First-principles data

Calculations on CuInSn₈ (C222) with PBEsol yield a V/N of 25.3 Å3/atom. Calculations on Ge₂Mo (P6₂22) (under biaxial strain of +1.5% in the (0001) plane) with PET-OMAD-S (machine-learned potential) yield a V/N of 15.1 Å3/atom. As measured, unstrained Ge2Mo (Pnma) has a volume of 15.65 Å³/atom (diffraction). Calculations on NbWMoSe6 (Cm) (-2% biaxial strain in the (010) plane) with rVV10 yield a V/N of 21.0 Å3/atom. Calculations on Cu2HgSnSeS2Te (Cm) with HSE06 yield a V/N of 24.5 Å3/atom. Calculations on Al2SiO5 (Pnnm) (at 16 GPa) with r2SCAN yield a V/N of 9.8 Å3/atom. As measured, Al2SiO5 (Pnnm) at ambient pressure has a volume of 10.71 Å³/atom (295 K, diffraction). Calculations on Rh₂Ta (Immm) with PBEsol yield a V/N of 14.8 Å3/atom. Calculations on Al₃CuRu (I4mm) with PBEsol yield a V/N of 13.5 Å3/atom. Calculations on Ca2Zr2N5 (P4/mmm) with PBEsol yield a V/N of 15.0 Å3/atom. With HISS, we obtain for Sc3Ag3VS8 (R-3m) (remark: doubtful) a V/N of 20.0 Å3/atom. Calculations on CdLi₂SiTe₄ (I4̄2m) with r2SCAN yield a V/N of 30.6 Å3/atom. With HSE06, we obtain for Al₆AsN₅ (R3) a V/N of 11.9 Å3/atom. With r2SCAN, we obtain for spinel Ge₃N₄ (under biaxial strain of -0.8% in the (110) plane) a V/N of 9.8 Å3/atom. Calculations on AgGa₃PdRhY₃ (P6̄) (uniaxial strain ε = -0.75% along [112̄0]) with HSE06 yield a V/N of 19.9 Å3/atom. With PBEsol, we obtain for HfO₈Zr₃ (Pmm2) a V/N of 11.0 Å3/atom. With r2SCAN, we obtain for Ca₂CoCuO₄ (Cmmm) (remark: doubtful) a V/N of 11.9 Å3/atom. Calculations on LuP₄Sc₅Se₄ (P1̄) with MACE-MPA-0 (machine-learned potential) yield a V/N of 22.8 Å3/atom. Calculations on Hg₅PbSe₆ (C2/m) with BEEF-vdW yield a V/N of 27.5 Å3/atom. With PBEsol, we obtain for In4Sb3PS4 (Cm) a V/N of 25.3 Å3/atom. Calculations on SnGeSe2 (Pm) (+0.75% uniaxial strain along [010]) with r2SCAN+rVV10 yield a V/N of 25.5 Å3/atom. With PBEsol, we obtain for N₆OP₄ (Pnnm) a V/N of 13.2 Å3/atom. Calculations on C₅SiSn₂ (Pmm2) with r2SCAN yield a V/N of 13.0 Å3/atom. Calculations on C₈H₅ClAs₄ (P1̄) with r2SCAN+D4 yield a V/N of 15.3 Å3/atom. Calculations on Na₂O₄U (Pbam) with PET-OMat-S (machine-learned potential) yield a V/N of 14.5 Å3/atom. In experiments on Na2O4U (Pccn), the volume is 14.49 Å³/atom (diffraction). With rev-vdW-DF2, we obtain for FeCoSi (P63/mmc) a V/N of 10.9 Å3/atom. Calculations on AgAu2PdIn2 (P3m1) with r2SCAN yield a V/N of 18.2 Å3/atom. Calculations on IrO₈Ti₂W (Cmm2) (pressurized to 5 GPa) with PET-OMat-S (machine-learned potential) yield a V/N of 10.9 Å3/atom. With HSE06+D3(BJ), we obtain for C₁₂H₁₆Cl₂CuN₄O₈ (P1̄) a V/N of 9.7 Å3/atom. When C12H16Cl2CuN4O8 (P-1) is measured, the volume is 10.03 Å³/atom (296 K, diffraction). Calculations on Hf₃NbO₈ (P4̄m2) (under biaxial strain of -2.25% in the (001) plane) with MS2 yield a V/N of 10.5 Å3/atom. With SevenNet-0 (machine-learned potential), we obtain for Ge₂PbSn (Cm) a V/N of 31.9 Å3/atom. Calculations on As₂TeZn (R3m) (under biaxial strain of -0.5% in the (0001) plane) with r2SCAN+D3(BJ) yield a V/N of 24.6 Å3/atom. Calculations on CoFeSn (P3m1) with PBEsol yield a V/N of 13.5 Å3/atom. Calculations on cubic LaO₃Ti with PBEsol yield a V/N of 11.9 Å3/atom. Measurements on LaO3Ti (Pm-3m) find a volume of 12.05 Å³/atom (diffraction).